Simulation summary

| formula | space group | method | remark | highest optical phonon frequency at Γ [cm⁻¹] | observed |
|---|---|---|---|---|---|
| rhombohedral NiTi₂P₃O₁₂ | R-3c, no. 167 | r2SCAN+U | has imaginary modes; without LO-TO splitting | 1080 | - |
| monoclinic dicalcium ruthenate | P2₁/c, no. 14 | r2SCAN | without LO-TO splitting | 681 | - |
| tetragonal ordered Hf₀.₅Zr₀.₅O₂ | P-4m2, no. 115 | r2SCAN | without LO-TO splitting | 660 | - |
| BaGe2As2 | P42mc | r2SCAN+rVV10 | without LO-TO splitting | 278 | - |
| monoclinic W₂BaTeO₉ | P2₁, no. 4 | r2SCAN | without LO-TO splitting | 951 | - |
| GaAlSe3 | Cc | r2SCAN+rVV10 | without LO-TO splitting | 407 | - |
| triclinic ZnC₆H₂O₄N₂·2H₂O | P-1, no. 2 | r2SCAN+rVV10 | without LO-TO splitting | 3390 | - |
| orthorhombic YbRbBr₃ | Pnma, no. 62 | r2SCAN+rVV10 | without LO-TO splitting | 165 | - |
| MgGaF6 | Fm-3m | r2SCAN | without LO-TO splitting | 612 | - |
| Cs2AgBiBr6 | Fm-3m | r2SCAN+rVV10 | has imaginary modes; without LO-TO splitting | 182 | highest zone-centre phonon = 175 cm⁻¹ (single crystal, Raman spectroscopy at 532 nm) |
| monoclinic IrZnBaO₅ | C2/c, no. 15 | r2SCAN | without LO-TO splitting | 797 | - |
| Cs2Se | Pnma | r2SCAN+rVV10 | without LO-TO splitting | 118 | - |
| tetragonal ordered Rb₀.₅K₀.₅CaSb | P4mm, no. 99 | r2SCAN+rVV10 | without LO-TO splitting | 207 | - |
| La2SiO5 | C2/c | r2SCAN | without LO-TO splitting | 960 | - |
| tetragonal MgNa₂H₄ | I4₁/acd, no. 142 | r2SCAN | without LO-TO splitting | 1555 | - |
| monoclinic strontium metatantalate | C2/m, no. 12 | r2SCAN | without LO-TO splitting | 859 | - |
| rhombohedral barium hexafluorostannate | R-3, no. 148 | r2SCAN | without LO-TO splitting | 575 | - |
| VF5 | Pnma | r2SCAN+rVV10 | has imaginary modes; without LO-TO splitting | 828 | - |
| tetragonal Ba₅OSe₄ | I4, no. 79 | r2SCAN+rVV10 | without LO-TO splitting | 267 | - |
| rhombohedral TaZr₃N₄ | R-3m, no. 166 | r2SCAN | has imaginary modes; without LO-TO splitting | 525 | - |
| monoclinic SnSr₂SbAs | P2₁/m, no. 11 | r2SCAN+rVV10 | without LO-TO splitting | 196 | - |
| trigonal Cr₂MgBaO₈ | P-3m1, no. 164 | r2SCAN | without LO-TO splitting | 996 | - |
| monoclinic hafnium iodide | C2/c, no. 15 | r2SCAN+rVV10 | without LO-TO splitting | 188 | - |
| orthorhombic BaCu₂Ge₃O₉·H₂O | Cmcm, no. 63 | r2SCAN | without LO-TO splitting | 3410 | - |